| Crystal | Space group | Method | Remark | Result | measured |
|---|---|---|---|---|---|
| Au1 La1 O1 | P4/nmm, #129 | HSE | - | calculated direct gap E_g^dir 0.86 eV | - |
| cassiterite (SnO2) | - | HSE | - | calculated direct gap E_g^dir 2.84 eV; calculated band gap including spin-orbit coupling 2.85 eV | band gap = 3.6 eV (n-type), band gap = 3.6 eV (tetragonal) |
| rock-salt GeTe | - | HSE | - | calculated direct gap E_g^dir 0.42 eV; calculated band gap including spin-orbit coupling 0.28 eV | GeTe (amorphous): optical gap = 0.7 eV (amorphous) |
| TaMo7F48 | Immm | HSE06+D3 | - | calculated direct gap E_g^dir 0.99 eV; ρ 2.85 g/cm^3; decomposition energy ΔE_d (compound minus competing phases) 60 meV per atom | - |
| BaSnF4 | P4/nmm | HSE | - | calculated direct gap E_g^dir 4.52 eV | - |
| Gd2 O9 W2 | P2_1/c, #14 | HSE | - | calculated direct gap E_g^dir 4.74 eV | - |
| B1 C4 Ca5 Cl3 | Cmcm, #63 | HSE | - | calculated direct gap E_g^dir 1.76 eV | - |
| I6 Mn1 Zr1 | P-31c, #163 | HSE | - | calculated direct gap E_g^dir 2.46 eV | - |
| N6 Sr1 | Fddd, #70 | HSE | - | calculated direct gap E_g^dir 5.00 eV; calculated band gap including spin-orbit coupling 4.96 eV | - |
| ilmenite-type ZnSnO3 | R-3 | HSE | - | calculated direct gap E_g^dir 3.44 eV; calculated band gap including spin-orbit coupling 3.36 eV | optical gap = 3.7 eV (at an unstated temperature, by optical absorption), band gap = 3.7 eV (powder, optical absorption) |
| Al1 Si1 Te3 | P-31m, #162 | HSE | - | calculated direct gap E_g^dir 1.91 eV; calculated band gap including spin-orbit coupling 1.56 eV | - |
| P2 Sr2 Zn1 | Cmc2_1, #36 | HSEsol | - | calculated direct gap E_g^dir 1.55 eV; calculated band gap including spin-orbit coupling 1.46 eV; ρ 4.09 g/cm^3; decomposition energy ΔE_d (compound minus competing phases) -56 meV per atom | - |
| Cu1 Ga1 S4 Zn2 | I-42m, #121 | HSE | - | calculated direct gap E_g^dir 2.69 eV | - |
| Ge1 Se4 Sr2 | Ama2, #40 | HSE | - | calculated direct gap E_g^dir 2.70 eV | band gap = 2.0 eV (optical) |
| Ge1 In1 Se3 | P-31m, #162 | HSE | - | calculated direct gap E_g^dir 1.83 eV; calculated band gap including spin-orbit coupling 1.38 eV | - |
| Ca1 Se4 Tm2 | Pnma, #62 | HSE | 4f levels left out | calculated direct gap E_g^dir 1.98 eV; calculated band gap including spin-orbit coupling 1.90 eV | - |
| Ag1 Cu1 In2 Se4 | I-4, #82 | HSE | - | calculated direct gap E_g^dir 0.82 eV; calculated band gap including spin-orbit coupling 0.74 eV | Ag1 Cu1 In2 Se4 (alloy, I-42d): band gap = 1.14 eV (film, optical absorption) |
| Ag1 F1 S1 Sr1 | P4/nmm, #129 | HSE | - | calculated direct gap E_g^dir 2.37 eV | - |
| Ge1 N3 P1 | Cc, #9 | HSE | - | calculated direct gap E_g^dir 5.30 eV; calculated band gap including spin-orbit coupling 5.30 eV; ρ 4.03 g/cm^3; decomposition energy ΔE_d (compound minus competing phases) 34 meV per atom | - |
| chalcopyrite-type ZnGeP2 | - | HSE06+D3 | - | calculated direct gap E_g^dir 1.97 eV; calculated band gap including spin-orbit coupling 1.86 eV; ρ 4.28 g/cm^3; decomposition energy ΔE_d (compound minus competing phases) -50 meV per atom | smallest direct gap = 2.37 eV (chalcopyrite, 300 K, A transition, pseudodirect material), band gap = 2.2 eV, density = 4.12 g/cm³ (single crystal) |
| Sr2LaSbO6 | P21/c | HSE | - | calculated direct gap E_g^dir 5.79 eV; ρ 5.89 g/cm^3; decomposition energy ΔE_d (compound minus competing phases) -6 meV per atom | Sr2LaSbO6 (cubic, Fm-3m): density = 5.91 g/cm³ |
| GdVO4 | I41/amd | r2SCAN+U | - | calculated direct gap E_g^dir 3.41 eV | - |
| Ca5 Sb2 Te2 | Cmce, #64 | r2SCANh | - | calculated direct gap E_g^dir 1.53 eV; calculated band gap including spin-orbit coupling 1.36 eV; ρ 4.09 g/cm^3; decomposition energy ΔE_d (compound minus competing phases) 30 meV per atom | - |
| Rb1 Se3 Tl1 Zr1 | P2_1/m, #11 | HSE | - | calculated direct gap E_g^dir 1.47 eV | - |
| Tm2MgS4 | Fd-3m | HSE | 4f levels left out | calculated direct gap E_g^dir 2.85 eV; calculated band gap including spin-orbit coupling 2.80 eV | - |
| Sr2YNbO6 | P21/c | HSE | - | calculated direct gap E_g^dir 4.92 eV; calculated band gap including spin-orbit coupling 4.89 eV | band gap = 3.9 eV (powder, diffuse reflectance) |
| O4 Sn1 Sr2 | P4_2/ncm, #138 | HSE | - | calculated direct gap E_g^dir 4.66 eV | O4 Sn1 Sr2 (Cmce): optical gap = 4.6 eV (roughly, at an unstated temperature, by optical absorption) |
| Ca3WO6 | P21/c | HSE | - | calculated direct gap E_g^dir 4.98 eV; calculated band gap including spin-orbit coupling 4.70 eV; ρ 5.17 g/cm^3; decomposition energy ΔE_d (compound minus competing phases) 21 meV per atom | band gap = 3.6 eV (powder, diffuse reflectance) |
| scheelite-type KReO4 | - | HSE | - | calculated direct gap E_g^dir 5.60 eV | - |
| Ca3 Na2 O10 Si3 | C2/c, #15 | PBE0 | - | calculated direct gap E_g^dir 7.03 eV; ρ 2.86 g/cm^3; decomposition energy ΔE_d (compound minus competing phases) -11 meV per atom | - |
| O16 P4 Ru1 Y3 | P1, #1 | HSEsol | - | calculated direct gap E_g^dir 3.10 eV; ρ 4.74 g/cm^3; decomposition energy ΔE_d (compound minus competing phases) 111 meV per atom | - |
| Cd(VO)2(PO4)2 | P21/c | r2SCAN+U | - | calculated direct gap E_g^dir 1.91 eV; calculated band gap including spin-orbit coupling 1.91 eV | - |